1. tetragonal LaMn2Si2 (I4/mmm, No. 139), +1.5% biaxial strain parallel to (001): DFT-PBEsol net magnetic moment μ 0.7 μB per atom; vs measured: LaMn2Si2 (I4/mmm): net moment 0.688 μB/atom (give or take 0.08, the ferromagnetic component of a canted order, at 3 K, by neutron diffraction, on a powder)
2. cubic gallium phosphide (F-43m, No. 216), using the GaAs cell parameters: DFT-PBEsol average nearest-neighbor distance ⟨dNN⟩ 2.451 Å, mean P-site bond distance (CN = 4) 2.451 Å
3. trigonal ordered Cd0.5Zn0.5O (P3m1, No. 156), 20 GPa: DFT-PBEsol lowest Γ-point phonon frequency excluding acoustic modes (imaginary reported as negative) -36.93 cm-1
4. ScGe2SbSe5, 2D form, biaxial in-plane strain ε = +3%: DFT-HSE06 theoretical electronic band gap 0.9 eV
5. RuO2 (P42/mnm), +1.2% biaxial strain in the (001) plane: DFT-PBEsol V/N 10 Å3/atom; vs measured: unstrained RuO2 (P42/mnm): volume 10.45 Å³/atom (diffraction)
6. Zn3SiS (P3m1): revPBE E_form 0.0 eV/atom
7. orthorhombic HfFe6Al6 (Immm, No. 71): DFT-PBE largest on-site spin moment 1.780 Bohr magnetons
8. monoclinic Pd2TeSeS2 (Pc, No. 7), uniaxial strain ε = +2.4% along [001]: DFT-PBEsol (remark: doubtful: it relaxed to a cell whose proportions differ from the given one's by over 8%) theoretical electronic band gap 0.0 eV
9. low-temperature Na2Ti3Cl8: WC theoretical minimum direct band gap 0.433 eV
10. trigonal SrMg2CO (P3m1, No. 156): DFT-PBEsol (remark: without LO-TO splitting) highest phonon wavenumber at q = 0 (without LO–TO splitting) 500 cm-1
11. orthorhombic Au4In3Sn (Pmm2, No. 25), -3.6% [001] uniaxial strain, lateral dimensions fixed: r²SCAN+rVV10 (remark: doubtful) strain energy per atom 12.45 meV/atom
12. rhombohedral Mg3ZnSn2O8 (R-3m, No. 166), uniaxial strain ε = +0.8% along [0001]: rigid-ion Morse (force field) V/N 12 Å3/atom